Calculated properties

- WVGe₄ (C2/m), ε_biax = -1.6% in the (100) plane: vdW-DF2 mean density of states in a window of roughly ±0.2 eV centred on E_F 0.481 states/eV per atom, energy relative to the unstrained structure 6.926 meV atom⁻¹, mean biaxial stress (tension positive) -4.098 GPa
- Cu3Au-type Cu₃Pd, uniaxially strained by -0.75% along [110]: HSE06 (remark: doubtful: the k-mesh, or the interpolation on it, may be too coarse) mean density of states in a window of roughly ±0.2 eV centred on E_F 0.261 states/eV per atom, Fermi-surface average of v_F 9.930 10⁵ m/s
- Co (Pm3̄n): r2SCAN mean density of states in a window of roughly ±0.2 eV centred on E_F 1.087 states/eV per atom, electron spin polarization in an energy window around E_F -76.69 %, largest local magnetic moment (spin contribution) 1.929 μ_B [measured: Co (P63/mmc): ordered moment = 1.71 μB (powder, for Co)]
- Sn3S3Se2Te (P3m1): LDA (remark: doubtful: the average over energy may be far from the value at the Fermi level itself, and can even change the other way) mean density of states in a window of roughly ±0.2 eV centred on E_F 0.154 states/eV per atom
- InFe₇N₂ (P4/mmm): SCAN mean density of states in a window of roughly ±0.2 eV centred on E_F 0.622 states/eV per atom, electron spin polarization in an energy window around E_F -70.01 %, largest local magnetic moment (spin contribution) 2.969 μ_B
- TaS₂, freestanding sheet, +1.2% in-plane uniaxial strain perpendicular to the shortest lattice vector: WC mean density of states in a window of roughly ±0.2 eV centred on E_F 0.786 states/eV per atom
- In₂AuNi₂ (P3m1), 16 GPa: HSE06 mean density of states in a window of roughly ±0.2 eV centred on E_F 0.322 states/eV per atom
- VW8 (I4/mmm), +1.8% shear strain between [100] and [001]: r2SCAN mean density of states in a window of roughly ±0.2 eV centred on E_F 0.370 states/eV per atom, energy relative to the unstrained structure 2.146 meV atom⁻¹, σ_shear 2.437 GPa
- Al₂W₂Ti (P4/mbm): r²SCAN+SOC mean density of states in a window of roughly ±0.2 eV centred on E_F 0.311 states/eV per atom
- Y3Ru2Zn4 (C2/m): HSE06 mean density of states in a window of roughly ±0.2 eV centred on E_F 0.447 states/eV per atom
- ScLuZr6 (P-6m2): BEEF-vdW mean density of states in a window of roughly ±0.2 eV centred on E_F 0.839 states/eV per atom
- Zn₃Ir₅ (Cmmm): r2SCAN mean density of states in a window of roughly ±0.2 eV centred on E_F 0.942 states/eV per atom
- Ga₃AgCa (I4̄m2): r²SCAN+SOC mean density of states in a window of roughly ±0.2 eV centred on E_F 0.322 states/eV per atom
- Cd₂GaFe₃ (P4/mmm), with the lattice vectors of Fe₃GaAl₂: r2SCAN (remark: doubtful: it relaxed to a cell whose proportions differ from the given one's by over 8%) mean density of states in a window of roughly ±0.2 eV centred on E_F 0.652 states/eV per atom, electron spin polarization in an energy window around E_F -48.38 %, largest local magnetic moment (spin contribution) 2.689 μ_B, m_L (most magnetic element) 0.068 μ_B
- PtCu (C2/m): LDA mean density of states in a window of roughly ±0.2 eV centred on E_F 0.619 states/eV per atom, Fermi-surface average of v_F 4.106 10⁵ m/s
- MoNb₂Te₆ (C2/m), ε_biax = +1% in the (100) plane: r²SCAN+D3(BJ) (remark: doubtful) mean density of states in a window of roughly ±0.2 eV centred on E_F 0.294 states/eV per atom
- NiPd₃Ti₂Ge₃ (Amm2), ε_biax = -1.5% in the (001) plane: optB88-vdW mean density of states in a window of roughly ±0.2 eV centred on E_F 0.930 states/eV per atom
- Mg3RuPd2Pb3 (P-62m), on the lattice of Mg3RuPd2Sn3: r2SCAN mean density of states in a window of roughly ±0.2 eV centred on E_F 0.420 states/eV per atom
- GaAlCr₅Mo (Pmm2), biaxially strained by +2.4% in the (001) plane, cell otherwise fixed: r2SCAN mean density of states in a window of roughly ±0.2 eV centred on E_F 0.657 states/eV per atom, energy relative to the unstrained structure 22.29 meV atom⁻¹, mean biaxial stress (tension positive) 11.37 GPa
- AlIn₂AsSb₂ (F222): BEEF-vdW mean density of states in a window of roughly ±0.2 eV centred on E_F 0.407 states/eV per atom
- Ge₂Si₅C (P3m1), 6 GPa: HSE06 mean density of states in a window of roughly ±0.2 eV centred on E_F 0.055 states/eV per atom
- ordered Sn₁.₅Si₁.₅Pb₂ (Imm2): vdW-DF2 mean density of states in a window of roughly ±0.2 eV centred on E_F 0.202 states/eV per atom
- AlCo₃Ta₂ (P4/mmm): TM mean density of states in a window of roughly ±0.2 eV centred on E_F 0.870 states/eV per atom
- As₂Te₅ (C2/m): rev-vdW-DF2 mean density of states in a window of roughly ±0.2 eV centred on E_F 0.136 states/eV per atom
- Sn₄CuPd₂ (C2/m): r2SCAN mean density of states in a window of roughly ±0.2 eV centred on E_F 0.314 states/eV per atom
- Pt₃Nb (Pmmn), ε_biax = +1% in the (001) plane: r2SCAN mean density of states in a window of roughly ±0.2 eV centred on E_F 0.559 states/eV per atom, energy relative to the unstrained structure 4.167 meV atom⁻¹, mean biaxial stress (tension positive) 4.255 GPa
- Nb₂CSe₂ (P3̄m1): vdW-DF3-opt2 mean density of states in a window of roughly ±0.2 eV centred on E_F 0.210 states/eV per atom
- Cu₇Au₃ (C2/m), uniaxially strained by +1.2% along [100]: HSE06 mean density of states in a window of roughly ±0.2 eV centred on E_F 0.221 states/eV per atom
- ordered MoS₀.₅Se₁.₅ (Pm), with the lattice vectors of Hf₂SSe₃: rev-vdW-DF2 mean density of states in a window of roughly ±0.2 eV centred on E_F 0.545 states/eV per atom
- PtNbSe₂Te₂ (P3̄m1): HLE17 mean density of states in a window of roughly ±0.2 eV centred on E_F 0.434 states/eV per atom
- RhCrAs (P6̄2m), uud spin arrangement: WC mean density of states in a window of roughly ±0.2 eV centred on E_F 0.700 states/eV per atom, electron spin polarization in an energy window around E_F -7.65 %, largest local magnetic moment (spin contribution) 3.072 μ_B, total energy with respect to the solution started from parallel spins -58.09 meV per Cr atom [measured: RhCrAs (P-62m): ordered moment = 2.21 μB (for Cr, 3.5 K, neutron powder diffraction)]
- Ru₃V₂Y (P4/mmm), 6 GPa: r²SCAN-L (remark: doubtful: the average over energy may be far from the value at the Fermi level itself, and can even change the other way) mean density of states in a window of roughly ±0.2 eV centred on E_F 0.857 states/eV per atom